orthorhombic RbCoF4 (No. 38); PBE+U; a-axis lattice constant 3.971 Å; unit-cell edge length b 16.15 Å; unit-cell parameter c 9.283 Å
monoclinic TiSiP2I2 (No. 6), at 1 GPa; r²SCAN+D3(BJ); a-axis lattice constant 6.285 Å; unit-cell edge length b 3.542 Å; unit-cell parameter c 6.739 Å; density ρ 4.336 g/cm³; ⟨d_NN⟩ 2.455 Å; min. Ti–1NN distance 2.443 Å
GeSb2Te4 (R-3m), -1% biaxial strain in the (0001) plane; DFT-PBEsol; a-axis lattice constant 4.204 Å; unit-cell parameter c 39.27 Å; density ρ 6.851 g/cm³; ⟨d_NN⟩ 2.974 Å; min. Te–1NN distance 2.921 Å; maximum distance from Te to its first-shell neighbors 3.241 Å [observed: unstrained GeSb2Te4 (R-3m): a = 4.25, c = 41 Å (selected-area electron diffraction); unstrained GeSb2Te4 (stable, layered, R-3m): density = 6.467 g/cm³ (calculated from lattice parameters)]
MnZnTe2 (P-4m2), +0.75% biaxial strain in the (001) plane; DFT-PBEsol; a-axis lattice constant 4.317 Å; unit-cell parameter c 6.134 Å; density ρ 5.455 g/cm³; ⟨d_NN⟩ 2.643 Å; min. Te–1NN distance 2.639 Å; maximum distance from Te to its first-shell neighbors 2.657 Å
hexagonal Ba3B2V3O12 (No. 189); PBE+U; a-axis lattice constant 8.886 Å; unit-cell parameter c 3.777 Å
rhombohedral AgCu3Co2Sn2 (No. 160); DFT-PBEsol; a-axis lattice constant 4.243 Å; unit-cell parameter c 21.59 Å; density ρ 9.676 g/cm³; ⟨d_NN⟩ 2.555 Å
orthorhombic zinc metasilicate (ZnSiO3) (No. 72); DFT-PBE; a-axis lattice constant 9.455 Å; unit-cell edge length b 11.01 Å; unit-cell parameter c 5.533 Å; density ρ 3.264 g/cm³; ⟨d_NN⟩ 1.700 Å [observed: ZnSiO3 (amorphous): density = 3.86 g/cm³ (glass)]
monoclinic Cr4Pb2O9F2 (No. 12); PBE+U; a-axis lattice constant 14.55 Å; unit-cell edge length b 3.804 Å; unit-cell parameter c 10.21 Å; angle between the a and c axes of the conventional cell 132.8 deg
VSnSe4, two-dimensional structure, in-plane uniaxial ε = +1%, ⊥ shortest lattice translation; DFT-PBEsol; a-axis lattice constant 3.459 Å; unit-cell edge length b 6.637 Å; ⟨d_NN⟩ 2.519 Å; thickness excluding van der Waals radii 3.107 Å; min. V–1NN distance 2.465 Å; maximum distance from V to its first-shell neighbors 2.503 Å
trigonal TaSi3C4 (No. 156), uniaxially strained by -0.8% along [0001]; DFT-PBE; a-axis lattice constant 3.169 Å; unit-cell parameter c 10.53 Å; density ρ 5.678 g/cm³; ⟨d_NN⟩ 1.924 Å; min. Ta–1NN distance 2.041 Å; maximum distance from Ta to its first-shell neighbors 2.163 Å
wurtzite zinc oxide, uniaxially strained by +1.5% along [11-20]; DFT-PBEsol; a-axis lattice constant 3.225 Å; unit-cell parameter c 5.193 Å; density ρ 5.716 g/cm³; ⟨d_NN⟩ 1.972 Å; min. O–1NN distance 1.972 Å; maximum distance from O to its first-shell neighbors 1.979 Å [observed: unstrained ZnO (wurtzite, P63mc): a = 3.25, c = 5.206 Å (powder, biosynthesised at pH 12, crystallite size about 15 nm, X-ray diffraction); unstrained ZnO (zincite, P63mc): density = 5.68 g/cm³ (from specific gravity)]
La5YO9 (P3m1), -1.5% biaxial strain in the (11-20) plane; DFT-PBE; a-axis lattice constant 3.875 Å; unit-cell parameter c 18.14 Å; density ρ 6.428 g/cm³; ⟨d_NN⟩ 2.386 Å; min. Y–1NN distance 2.222 Å; maximum distance from Y to its first-shell neighbors 2.309 Å
tetragonal TaNbSe8 (No. 89), biaxially strained by -2.25% in the (001) plane; DFT-PBE; a-axis lattice constant 5.853 Å; unit-cell parameter c 6.507 Å; density ρ 6.747 g/cm³; ⟨d_NN⟩ 2.563 Å; min. Ta–1NN distance 2.678 Å; maximum distance from Ta to its first-shell neighbors 2.678 Å
monoclinic SnSiO4 (No. 4), biaxially strained by +1% in the (001) plane; DFT-PBEsol; a-axis lattice constant 5.309 Å; unit-cell edge length b 8.940 Å; unit-cell parameter c 5.289 Å; density ρ 3.200 g/cm³; ⟨d_NN⟩ 1.677 Å; min. Si–1NN distance 1.614 Å
trigonal Al4TeSe2S (No. 156), biaxially strained by -0.75% in the (0001) plane; PBE+D3(BJ); a-axis lattice constant 3.742 Å; unit-cell parameter c 16.37 Å; density ρ 3.558 g/cm³; ⟨d_NN⟩ 2.465 Å; min. Te–1NN distance 2.598 Å; maximum distance from Te to its first-shell neighbors 2.598 Å
Na5ClBr4 (I4/mmm); DFT-PBE; a-axis lattice constant 4.227 Å; unit-cell parameter c 29.84 Å; density ρ 2.928 g/cm³; ⟨d_NN⟩ 2.935 Å
orthorhombic Gd2EuO3 (No. 44), uniaxially strained by +1.5% along [100]; DFT-PBE; a-axis lattice constant 3.888 Å; unit-cell edge length b 11.47 Å; unit-cell parameter c 5.378 Å; density ρ 7.126 g/cm³; ⟨d_NN⟩ 2.309 Å; min. Gd–1NN distance 2.275 Å
orthorhombic Ca2AgSn (No. 38); DFT-PBEsol; a-axis lattice constant 4.844 Å; unit-cell edge length b 3.752 Å; unit-cell parameter c 11.79 Å; density ρ 4.757 g/cm³; ⟨d_NN⟩ 3.079 Å; min. Sn–1NN distance 2.960 Å
MnFePd3Ni3 (P-4m2), +0.5% uniaxial strain along [110]; DFT-PBE; a-axis lattice constant 3.741 Å; unit-cell parameter c 7.524 Å; density ρ 9.558 g/cm³; ⟨d_NN⟩ 2.624 Å; min. Ni–1NN distance 2.614 Å; maximum distance from Ni to its first-shell neighbors 2.678 Å
tetragonal Sr2TiRuO6 (No. 123), at 6 GPa; DFT-PBE; a-axis lattice constant 3.886 Å; unit-cell parameter c 7.850 Å; density ρ 5.885 g/cm³; ⟨d_NN⟩ 2.098 Å; min. Sr–1NN distance 2.736 Å; maximum distance from Sr to its first-shell neighbors 2.788 Å
rhombohedral Co3Nb4O12F2 (No. 166); PBE+U; a-axis lattice constant 7.332 Å; unit-cell parameter c 17.89 Å
rhombohedral SnSi4C5 (No. 160), biaxially strained by -1.5% in the (0001) plane; DFT-PBEsol; a-axis lattice constant 3.126 Å; unit-cell parameter c 39.36 Å; density ρ 4.355 g/cm³; ⟨d_NN⟩ 1.895 Å; min. Si–1NN distance 1.844 Å; maximum distance from Si to its first-shell neighbors 1.911 Å
rhombohedral Ge5Se2Te3 (No. 166), at 2 GPa; DFT-r2SCAN; a-axis lattice constant 4.083 Å; unit-cell parameter c 49.79 Å; density ρ 6.263 g/cm³; ⟨d_NN⟩ 2.871 Å; min. Se–1NN distance 2.811 Å; maximum distance from Se to its first-shell neighbors 2.815 Å
rock-salt hafnium nitride (No. 225); DFT-PBE; a-axis lattice constant 4.543 Å; density ρ 13.63 g/cm³; ⟨d_NN⟩ 2.272 Å; min. Hf–1NN distance 2.272 Å; maximum distance from Hf to its first-shell neighbors 2.272 Å [observed: a = 4.52 Å (fcc), density = 14 g/cm³ (theoretical density)]
monoclinic SnGeO2 (No. 8); rev-vdW-DF2; a-axis lattice constant 4.949 Å; unit-cell edge length b 4.592 Å; unit-cell parameter c 11.67 Å; density ρ 5.598 g/cm³; ⟨d_NN⟩ 2.054 Å; angle between the a and c axes of the conventional cell 91.50 deg
Zn2As3I (C2/c), +1.5% uniaxial strain along [010]; DFT-PBE; a-axis lattice constant 8.044 Å; unit-cell edge length b 9.511 Å; unit-cell parameter c 7.787 Å; density ρ 5.460 g/cm³; ⟨d_NN⟩ 2.538 Å; min. As–1NN distance 2.459 Å
cubic Au3Ge (No. 225), at 5 GPa; DFT-r2SCAN; a-axis lattice constant 6.509 Å; density ρ 15.98 g/cm³; ⟨d_NN⟩ 2.819 Å; min. Ge–1NN distance 2.819 Å; maximum distance from Ge to its first-shell neighbors 2.819 Å; volume change -3.510 %
monoclinic Pd3Ni5 (No. 6), biaxially strained by -2.4% in the (001) plane; DFT-PBEsol; a-axis lattice constant 4.373 Å; unit-cell edge length b 2.552 Å; unit-cell parameter c 8.518 Å; density ρ 10.70 g/cm³; ⟨d_NN⟩ 2.472 Å; min. Pd–1NN distance 2.523 Å
monoclinic TiNbGe2Si2 (No. 5), biaxially strained by -0.8% in the (100) plane; DFT-PBE; a-axis lattice constant 4.929 Å; unit-cell edge length b 8.468 Å; unit-cell parameter c 4.987 Å; density ρ 6.240 g/cm³; ⟨d_NN⟩ 2.588 Å; min. Ge–1NN distance 2.595 Å
monoclinic VPtS4 (No. 10), at 6 GPa; DFT-PBEsol; a-axis lattice constant 4.842 Å; unit-cell edge length b 3.341 Å; unit-cell parameter c 5.894 Å; density ρ 6.517 g/cm³; ⟨d_NN⟩ 2.344 Å
Cd2AsBr, sheet; DFT-PBE; a-axis lattice constant 4.510 Å; ⟨d_NN⟩ 2.670 Å; thickness excluding van der Waals radii 3.934 Å
hexagonal FeI3O9 (No. 173); PBE+U; a-axis lattice constant 9.330 Å; unit-cell parameter c 5.438 Å